DFT results

Crystal & Space group & Case & Theory & Result & experiment \\
\hline
Cu$_2$HgSiS$_4$ & No. 31 & Mn-for-Hg substitution, 1 out of 4 & HSE06 & unit-cell edge length a 7.608 Å; cell length b 6.503 Å; unit-cell parameter c 6.268 Å; avg. dopant–NN distance (4 neighbors) 2.465 Å; change in cell volume per atom -0.824 % & - \\
Zr$_8$In$_2$C$_3$N$_3$ & No. 164 & - & r2SCAN & unit-cell edge length a 3.323 Å; unit-cell parameter c 25.50 Å & - \\
Pb$_2$ZnO$_2$Cl$_2$ & No. 12 & - & r2SCAN+rVV10 & unit-cell edge length a 11.50 Å; cell length b 3.790 Å; unit-cell parameter c 7.483 Å; D$_{calc}$ 6.989 g/cm3; ⟨d$_{NN}$⟩ 2.246 Å; angle between the a and c axes of the conventional cell 121.9 deg & - \\
PbCdS$_2$ & No. 8 & Bi-for-Pb substitution (site 2 of 3), 16.7% Bi substitution & r2SCAN & unit-cell edge length a 21.12 Å; cell length b 4.014 Å; unit-cell parameter c 6.998 Å; avg. dopant–NN distance (6 neighbors) 2.853 Å; change in cell volume per atom -0.119 % & - \\
Ag$_3$CuCo$_2$Sn$_2$ & No. 166 & - & PBEsol & unit-cell edge length a 4.395 Å; unit-cell parameter c 21.92 Å & - \\
cubic Gd$_2$O$_3$ & - & - & PBEsol & unit-cell edge length a 10.72 Å & a = 10.813 Å \\
Y2ZnIn & P4/mmm & - & r2SCAN & unit-cell edge length a 3.636 Å; unit-cell parameter c 7.409 Å; D$_{calc}$ 6.067 g/cm3; ⟨d$_{NN}$⟩ 3.132 Å; shortest nearest-neighbor distance 3.093 Å & - \\
anti-CdI2-type Ti$_2$O & No. 164 & - & PBEsol & unit-cell edge length a 2.954 Å; unit-cell parameter c 4.722 Å & a = 2.96 Å (anti-CdI2 type, 298 K) \\
LaRh$_6$Si$_3$Sb & No. 187 & - & r2SCAN & unit-cell edge length a 7.207 Å; unit-cell parameter c 3.860 Å & - \\
ζ-FeZn$_{13}$ & - & - & r2SCAN & unit-cell edge length a 10.61 Å; cell length b 7.483 Å; unit-cell parameter c 4.999 Å; angle between the a and c axes of the conventional cell 100.9 deg & a = 10.862, b = 7.608, c = 5.061 Å (X-ray diffraction, on the paper's own axes) \\
Sc$_2$RhGa$_8$ & No. 65 & - & r2SCAN & unit-cell edge length a 5.841 Å; cell length b 5.888 Å; unit-cell parameter c 10.76 Å & - \\
Mo$_2$RuNi & - & slab model of the (100) surface, film thickness ca. 8 Å, Miller indices {110} referred to the underlying tetragonal lattice & PBEsol & unit-cell edge length a 3.783 Å; cell length b 7.563 Å; ⟨d$_{NN}$⟩ 2.564 Å; height difference Δz between the highest and lowest atoms 5.524 Å & - \\
LaRh3Ga2 & P6/mmm & Hg substituting for Ga, 8.33% Hg & r2SCAN & unit-cell edge length a 5.645 Å; unit-cell parameter c 3.849 Å; avg. dopant–NN distance (6 neighbors) 2.650 Å; change in cell volume per atom 1.283 % & - \\
Cs$_2$MnBr$_6$ & No. 225 & - & HSE06 & unit-cell edge length a 10.93 Å; D$_{calc}$ 4.074 g/cm3; ⟨d$_{NN}$⟩ 2.779 Å; shortest nearest-neighbor distance 2.467 Å & - \\
ordered Cd$_{0.6}$Zn$_{0.4}$Se$_{0.6}$Te$_{0.4}$ & No. 1 & Bi-for-Se substitution (next to 4 Cd), 1 out of 9 & r2SCAN & unit-cell edge length a 4.329 Å; cell length b 6.119 Å; unit-cell parameter c 11.61 Å; avg. dopant–NN distance (4 neighbors) 2.810 Å; change in cell volume per atom 1.715 % & - \\
K$_2$SrZn$_2$S$_4$ & No. 12 & - & HSE06 & unit-cell edge length a 15.83 Å; cell length b 4.043 Å; unit-cell parameter c 8.021 Å & - \\
Zr4AuC2As & P-6m2 & Ta substituting for Zr (site 2 of 2), 1 in 16 & r2SCAN & unit-cell edge length a 3.406 Å; unit-cell parameter c 13.22 Å; avg. dopant–NN distance (3 neighbors) 2.195 Å; change in cell volume per atom -0.875 % & - \\
CaPt$_2$GaSn & No. 129 & - & r2SCAN & unit-cell edge length a 4.297 Å; unit-cell parameter c 11.07 Å; D$_{calc}$ 10.05 g/cm3; ⟨d$_{NN}$⟩ 2.725 Å; shortest nearest-neighbor distance 2.539 Å & - \\
Sr$_2$Rh$_4$ZnSn$_3$ & No. 115 & - & r2SCAN & unit-cell edge length a 4.478 Å; unit-cell parameter c 10.66 Å & - \\
In$_2$Al & No. 15 & - & r2SCAN & unit-cell edge length a 9.030 Å; cell length b 7.038 Å; unit-cell parameter c 5.657 Å & - \\
Mg$_2$CdHg$_4$Te$_7$ & No. 8 & - & r2SCAN & unit-cell edge length a 8.025 Å; cell length b 4.633 Å; unit-cell parameter c 26.47 Å & - \\
Hf3Mn2Pd & P4/mmm & - & r2SCAN & unit-cell edge length a 3.196 Å; unit-cell parameter c 9.601 Å; D$_{calc}$ 12.73 g/cm3; ⟨d$_{NN}$⟩ 2.720 Å; shortest nearest-neighbor distance 2.669 Å & - \\
L12 NbRu$_3$ & No. 221 & Cr-for-Nb substitution, 1 out of 8 & r2SCAN & unit-cell edge length a 3.857 Å; avg. dopant–NN distance (12 neighbors) 2.648 Å; change in cell volume per atom -1.113 % & - \\
CdS & No. 136 & - & HSE06 & unit-cell edge length a 7.154 Å; unit-cell parameter c 4.187 Å; D$_{calc}$ 4.478 g/cm3; ⟨d$_{NN}$⟩ 2.520 Å; shortest nearest-neighbor distance 2.520 Å & CdS (phase not stated): density = 4.82 g/cm³ (single crystal, hexagonal, class 6mm) \\
Ca$_2$RuRh$_3$Si$_4$ & No. 115 & Co-for-Rh substitution (site 2 of 3), 1 out of 12 & r2SCAN & unit-cell edge length a 4.092 Å; unit-cell parameter c 9.908 Å; avg. dopant–NN distance (4 neighbors) 2.315 Å; change in cell volume per atom -0.631 % & - \\
2H-SiC & - & - & r2SCAN & unit-cell edge length a 3.074 Å; unit-cell parameter c 5.047 Å; D$_{calc}$ 3.223 g/cm3; ⟨d$_{NN}$⟩ 1.882 Å; C–neighbour distance averaged over the 4 closest atoms 1.886 Å & a = 3.082, c = 5.039 Å (α, hexagonal), density = 3.2 g/cm³ (2H wurtzite, single crystal, X-ray density, X-ray diffraction) \\
LaCu$_5$ & No. 216 & - & r2SCAN & unit-cell edge length a 7.142 Å & - \\
Ti2Ta2AlC3 & P3m1 & - & r2SCAN & unit-cell edge length a 3.096 Å; unit-cell parameter c 23.85 Å & - \\
PtAgBi$_2$ & No. 164 & - & r2SCAN & unit-cell edge length a 4.453 Å; unit-cell parameter c 5.715 Å; D$_{calc}$ 12.20 g/cm3; ⟨d$_{NN}$⟩ 2.852 Å; shortest nearest-neighbor distance 2.850 Å & - \\
Y$_2$ZrO$_5$ & No. 15 & N-for-O substitution (site 3 of 3), 1 out of 20 & HSE06 & unit-cell edge length a 11.71 Å; cell length b 5.546 Å; unit-cell parameter c 7.700 Å; avg. dopant–NN distance (4 neighbors) 2.328 Å; change in cell volume per atom 0.787 % & - \\
Zr$_3$InC & No. 12 & - & r2SCAN & unit-cell edge length a 10.80 Å; cell length b 4.734 Å; unit-cell parameter c 8.243 Å; D$_{calc}$ 6.904 g/cm3; ⟨d$_{NN}$⟩ 2.397 Å; angle between the a and c axes of the conventional cell 113.9 deg & - \\
stannite-type SnHgCu$_{2}$Te$_{4}$ & - & - & r2SCAN & unit-cell edge length a 6.257 Å; unit-cell parameter c 12.40 Å & a = 6.191, c = 12.263 Å (stannite, 300 K) \\